{"formula": "SrCa15Al24O52", "sg": "R3m", "xc": "DFT-r2SCAN", "volume [Å3/atom]": 14.9}
{"formula": "tetragonal YCoAsO", "sg": "P4/nmm", "xc": "DFT-r2SCAN", "incompressibility [GPa]": 109}
{"formula": "tetragonal Ba3In2O6 (barium indium oxide)", "sg": "I4/mmm", "xc": "derived from HSE06, and from the study of doping limits (r²SCAN, against HSE06's band edges)", "separation of the n-type and p-type Fermi-level pinning energies [eV]": 1.89}
{"formula": "Sc8ZrN6", "sg": "C2/m", "xc": "DFT-r2SCAN", "modulus of rigidity [GPa]": 105, "Young's modulus (Y) [GPa]": 255}
{"formula": "hexagonal Y3InN2 (yttrium indium nitride)", "sg": "P6_3/mmc", "xc": "DFT-r2SCAN", "incompressibility [GPa]": 107}
{"formula": "tetragonal CoNiAl2 intermetallic", "sg": "P4/mmm", "case": "(102) face", "xc": "RPBE", "remark": "on (102), next to Al and Co", "DFT-RPBE N2 dissociation barrier relative to the adsorbed molecule [eV]": 2.36, "RPBE energy barrier for dissociative chemisorption of N2(g) [eV]": 2.05, "N2 dissociation TS energy (RPBE) [eV]": 2.051}
{"formula": "monoclinic ordered Hf0.5Zr0.5O2", "sg": "P2_1/c", "xc": "DFT-HSE06", "heat of formation [eV per atom]": -3.58}
{"formula": "t-HfO2", "xc": "the study of doping limits (r²SCAN, against HSE06's band edges)", "p-type dopability limit above the valence band edge [eV]": 1.92}
{"formula": "monoclinic Pr7InNb8O32 (praseodymium indium niobium oxide)", "sg": "C2", "xc": "DFT-r2SCAN", "heat of formation [eV per atom]": -3.27}
{"formula": "β-Mn-type Mo3Al2C", "case": "(110) face", "xc": "RPBE", "remark": "on (110), next to Mo", "RPBE energy barrier for dissociative chemisorption of H2O(g) [eV]": 0.10, "DFT-RPBE H2O dissociation barrier relative to the adsorbed molecule [eV]": 0.74, "H2O dissociation TS energy (RPBE) [eV]": 0.10, "final-state energy E_FS for H2O dissociation (adjacent fragments, RPBE) [eV]": -1.23}
{"formula": "ZrNbC2", "sg": "R-3m", "case": "neutral C vacancy, C-rich", "xc": "DFT-r2SCAN", "energy of formation [eV]": 0.65}
{"formula": "tetragonal In2GeS", "sg": "I-42d", "xc": "DFT-r2SCAN", "modulus of rigidity [GPa]": 23, "Young's modulus (Y) [GPa]": 60}
{"formula": "monoclinic Ca2CoIrO6 (calcium cobalt iridium oxide)", "sg": "P2_1/c", "xc": "DFT-r2SCAN", "first-step weight loss due to O2 release [%]": 1.2}
{"formula": "tetragonal LiCuIn2Se4 (lithium copper indium selenide)", "sg": "I-4", "xc": "HSE06+D3", "calculated E_gap [eV]": 1.72, "expt.": "LiCuIn2Se4 (alloy, I-42d): band gap 1.5 eV"}
{"formula": "tetragonal Sr2Nb5O9 (strontium niobium oxide)", "sg": "P4/mmm", "xc": "DFT-r2SCAN", "volume [Å3/atom]": 13.0, "expt.": "volume 12.91 Å³/atom (293 K, diffraction)"}
{"formula": "Rb2Tl2V2O7", "sg": "P-3m1", "xc": "r²SCAN+U", "incompressibility [GPa]": 33}
{"formula": "monoclinic Y2NiZn intermetallic", "sg": "P2_1/m", "xc": "DFT-r2SCAN", "incompressibility [GPa]": 67}
{"formula": "monoclinic Ag2CdSiSe3S", "sg": "Cm", "xc": "G0W0 with the Wannier-Mott model (from r²SCAN)", "remark": "with the binding by the Wannier-Mott model", "lowest direct excitonic transition energy from G₀W₀ and the Bethe–Salpeter equation [eV]": 1.74}
{"formula": "rhombohedral PtB (platinum boride)", "sg": "R-3m", "case": "(10-11) face", "xc": "DFT-r2SCAN", "work function [eV]": 5.13}
{"formula": "BiIrO4", "sg": "P21/c", "xc": "r²SCANh", "total magnetic moment per atom [Bohr magnetons per atom]": 0.00}
{"formula": "tetragonal InSn2Br5 (indium tin bromide)", "sg": "I4/mcm", "xc": "DFT-HSE06", "calculated E_gap [eV]": 2.96}
{"formula": "tetragonal BaSnAs2 (barium tin arsenide)", "sg": "I4/mcm", "xc": "r²SCAN+rVV10", "incompressibility [GPa]": 45}
{"formula": "NaNbO3", "sg": "R3c", "xc": "HSEsol", "calculated E_g^dir [eV]": 4.23, "calculated band gap with SOC [eV]": 4.20, "theoretical density [g/cm^3]": 4.67, "energy relative to the most stable decomposition products [meV atom⁻¹]": -45, "expt.": "NaNbO3 (Pbcm): smallest direct gap 4.45 eV (295 K, spectroscopic ellipsometry), band gap 3.4 eV (approximate typical value); NaNbO3 (lueshite, Pbcm): density 4.44 g/cm³"}
{"formula": "ScGeTe3", "sg": "R-3", "xc": "r²SCAN+rVV10", "total magnetic moment per atom [Bohr magnetons per atom]": 0.00}